- LiBe2SiGe in P4/nmm, -1% (001) biaxial strain: PBE atomic volume 14.0 Å³/atom
- titanium niobium nitride (Ti4NbN5) in R-3m, -1.6% [0001] uniaxial strain: PBEsol atomic volume 9.5 Å³/atom
- Ba2Hf2P3Br3 in P-6m2: PBE atomic volume 28.9 Å³/atom
- intermetallic Ti2Co3Al3 in P-4m2: PBE atomic volume 13.3 Å³/atom
- Hf3Co3GeSi2 in P-6: rVV10 atomic volume 14.9 Å³/atom
- GdLaAg4Sn4 in P4mm: PBEsol atomic volume 23.4 Å³/atom
- ZrSiGe in F222: r2SCAN atomic volume 17.3 Å³/atom
- Mn2NiMgAl4 in Pmmm: PBE atomic volume 14.1 Å³/atom
- cesium vanadium oxide (CsV3O8) in P21/m: PBE+U atomic volume 15.8 Å³/atom
- Mo4SSe6Te in Pm, +4.5% [010] uniaxial strain: PBE+D3(BJ) atomic volume 20.5 Å³/atom
- ε-InSe in P-6m2, -2.4% (0001) biaxial strain: PBE+D3(BJ) atomic volume 28.4 Å³/atom
- K6CoGe2O8 in P-1: PBE+U atomic volume 19.0 Å³/atom
- SnSi2O6 in C2: rev-vdW-DF2 atomic volume 13.8 Å³/atom
- Cd3ZnS3Se in Pm: r2SCAN atomic volume 24.7 Å³/atom
- SiGe in I-4m2: PBE atomic volume 17.3 Å³/atom
- AlB7N8 in Imm2: LDA atomic volume 8.9 Å³/atom
- intermetallic Na9Sn4 in Cmcm, +1% (001) biaxial strain: r2SCAN atomic volume 28.5 Å³/atom [measured: unstrained Na9Sn4 (Cmcm): volume = 28.99 Å³/atom (diffraction)]
- Cd4SSe2Te in P3m1, +2% (0001) biaxial strain: PET-OMAD-S (machine-learned potential) atomic volume 29.4 Å³/atom
- SnSi2Ge3 in Cc: LAK atomic volume 24.6 Å³/atom
- bcc Cu: GFN1-xTB (tight binding) atomic volume 14.1 Å³/atom [measured: Cu (Fm-3m): volume = 11.83 Å³/atom (diffraction)]
- intermetallic GdCo2Ga3 in Cmcm: PBE+U atomic volume 16.1 Å³/atom
- MgGeN2 in R-3m, -2% (0001) biaxial strain: MACE-MPA-0+D3(BJ) (machine-learned potential) atomic volume 9.3 Å³/atom
- AlTaO4 in Cmmm: MACE-MPA-0 (machine-learned potential) atomic volume 10.6 Å³/atom [measured: AlTaO4 (C2/m): volume = 11.73 Å³/atom (diffraction)]
- strontium titanium tin oxide (SrTi2SnO6) in P4/mmm: PBEsol atomic volume 11.9 Å³/atom
- niobium tungsten titanium oxide (NbWTi2O8) in Immm, +4.5% [100] uniaxial strain: LDA atomic volume 10.9 Å³/atom
- Zn3S2Se in P2/m: PET-OMat-S (machine-learned potential) atomic volume 18.6 Å³/atom
- WMo3S6Se2 in Pm, +1% [010] uniaxial strain: PBE+D3(BJ) atomic volume 18.0 Å³/atom
- sodium indium oxide (NaInO2) in P4mm: PBE atomic volume 15.0 Å³/atom
- tungsten molybdenum nitride (WMoN2) in P-3m1: PBE atomic volume 10.2 Å³/atom
- tantalum tungsten chromium nitride (Ta3W2Cr3N4) in P4mm, under 2 GPa pressure: PBE atomic volume 11.4 Å³/atom
- gold copper germanide (Au2CuGe3) in P-3m1, -0.75% (0001) biaxial strain: MACE-MPA-0 (machine-learned potential) atomic volume 18.7 Å³/atom
- intermetallic FeCo2Pd in P4mm: EAM (force field) atomic volume 12.3 Å³/atom